Simulation summary

Within r2SCAN+SOC, SrMgAl₄ intermetallic in P6/mmm, No. 191 (on the lattice of SrMgGa4) is found to have a calculated electronic band gap of 0.00 eV.
Within HSEsol, TiPd₄ intermetallic in I4/m, No. 87 (on the lattice of TiCu4) is found to have a calculated electronic band gap of 0.00 eV.
Within HISS, the molybdenum gallium antimonide Mo₆GaSb in Pm-3, No. 200 is found to have a calculated electronic band gap of 0.00 eV.
Experiment gives unstrained Mg3V2O8 (Cmce) an optical gap of 3.85 eV (fundamental absorption boundary, optical absorption). the magnesium vanadium oxide Mg₃V₂O₈ in Cmce, No. 64 (+3.6% uniaxial strain along [001], other dimensions held) was studied in PBE0, where its calculated electronic band gap equals 5.69 eV.
Measurements on unstrained PbTe (rock salt, Fm-3m) find a band gap of 0.19 eV (4 K, earlier experiment). Within PBEsol, rock-salt PbTe in Fm-3m, No. 225 (+2.25% uniaxial strain along [110]) is found to have a calculated electronic band gap of 0.47 eV.
Within HSE06, NaAgHgGeSSe₃ in P1, No. 1 (+1% biaxial strain in the (010) plane) is found to have a calculated electronic band gap of 1.18 eV.
the rubidium sodium arsenide RbNa₂As in R-3m, No. 166 was studied in AM05, where its calculated electronic band gap equals 0.00 eV.
the barium platinum selenide Ba₂PtSe in R-3m, No. 166 was studied in HSE06, where its calculated electronic band gap equals 2.09 eV.
Sb₄Se₄TeS in P2/m, No. 10 was studied in rev-vdW-DF2, where its calculated electronic band gap equals 0.00 eV.
NbSe₂H in R3m, No. 160 was studied in PBEsol+DMFT, where its calculated electronic band gap equals 1.42 eV.
Within HSE06, MgHfPtZn intermetallic in F-43m, No. 216 (+1.5% biaxial strain in the (001) plane, other dimensions held) is found to have a calculated electronic band gap of 0.00 eV.
Ga2AlNAs2 in Cm was studied in HSE06 (remark: doubtful), where its calculated electronic band gap equals 0.26 eV.
the silver cadmium indium sulfide AgCdInS₃ in Cm, No. 8 was studied in optB88-vdW+U (remark: doubtful: the gap is so narrow that the bands may be crossed or inverted), where its calculated electronic band gap equals 0.13 eV.
the lanthanum indium germanide La₃In₂Ge in P-3m1, No. 164 was studied in HSE06, where its calculated electronic band gap equals 0.00 eV.
Mg₃Zn₂Se₂Te₃ in Imm2, No. 44 was studied in HSE12s, where its calculated electronic band gap equals 2.66 eV.
antiperovskite Sr₃SnO in Pm-3m, No. 221 (+1.2% biaxial strain in the (001) plane) was studied in PBEsol, where its calculated electronic band gap equals 0.00 eV.
InAl3N3As in R3m (+1.5% biaxial strain in the (0001) plane) was studied in r2SCAN, where its calculated electronic band gap equals 0.00 eV.
HfPb₂GeO₈ in Cmm2, No. 35 was studied in HSEsol, where its calculated electronic band gap equals 1.69 eV.
Within TM, PtAu₂ intermetallic in Cmcm, No. 63 is found to have a calculated electronic band gap of 0.00 eV.
FeIr₅ intermetallic in Cmmm, No. 65 (+1.2% uniaxial strain along [100]) was studied in r2SCAN, where its calculated electronic band gap equals 0.00 eV.
Within HSE06, InZn4Al2 in C2/m is found to have a calculated electronic band gap of 0.00 eV.
Within HISS, ordered TaGa₀.₅Al₀.₅ in C2, No. 5 is found to have a calculated electronic band gap of 0.00 eV.
Ra2AsPH2 in Pm was studied in r2SCAN+D3(BJ), where its calculated electronic band gap equals 1.22 eV.
the strontium lanthanum aluminum carbide SrLa₂AlC in P4/mmm, No. 123 was studied in OFR2, where its calculated electronic band gap equals 0.00 eV.
Within HSE06, the hafnium ruthenium copper silicide HfRuCuSi₂ in I-4m2, No. 119 is found to have a calculated electronic band gap of 0.00 eV.
Experiment gives Nb3Ge (Pm-3n) a band gap of 0 eV (a metal, no gap). Within MS2, A15 Nb3Ge in Pm-3n is found to have a calculated electronic band gap of 0.00 eV.
Ti₃Zn₂Sn intermetallic in P4/mmm, No. 123 was studied in optB88-vdW, where its calculated electronic band gap equals 0.00 eV.
Measurements on ScN (Fm-3m) find a band gap of 0.9 eV. Within HISS, rock-salt ScN is found to have a calculated electronic band gap of 1.47 eV.
Within HSE06, WTe₃Se₈ in R-3m, No. 166 (at 2 GPa) is found to have a calculated electronic band gap of 0.00 eV.
In the lab, PdSi (B31, Pnma) shows a band gap of 0 eV (a metal, no gap). the palladium silicide PdSi in P4/nmm, No. 129 was studied in SCAN, where its calculated electronic band gap equals 0.00 eV.
Within HSE06, Pt₂Pd intermetallic in I4/mmm, No. 139 is found to have a calculated electronic band gap of 0.00 eV.
the magnesium mercury zinc sulfide MgHg₂Zn₃S₆ in P3m1, No. 156 was studied in HSE06, where its calculated electronic band gap equals 1.85 eV.